V-Co-Ni compound V2Co3Ni3 [Pmmm]
functional: GAM
remark: doubtful
calculated VBM–CBM gap: 0.00 eV

C4H8I4Sn [P-421c]
functional: DD-r2SCANH
calculated VBM–CBM gap: 5.59 eV

bismuth tantalum oxide BiTaO4 [Cmcm]
functional: HSE06
calculated VBM–CBM gap: 3.48 eV
measured: BiTaO4 (P-1): band gap 3.06 eV (powder, UV-vis diffuse reflectance)

Yb-Ga-Al compound YbGa2Al2 [I4/mmm]
functional: HSE06
remark: 4f levels left out
calculated VBM–CBM gap: 0.00 eV

K2CdGe [Cmcm], at 1 GPa
functional: r2SCAN50
calculated VBM–CBM gap: 2.05 eV

Cs2BaSrTe2F2 [P4mm], under an applied pressure of 3 GPa
functional: SCAN0
calculated VBM–CBM gap: 2.62 eV

AgAlGeO4 [I-4], I-4 ordering, 100% unlike pairs
functional: LDA
calculated VBM–CBM gap: 1.62 eV

GeSiCSn [I212121]
functional: mBEEF
calculated VBM–CBM gap: 0.72 eV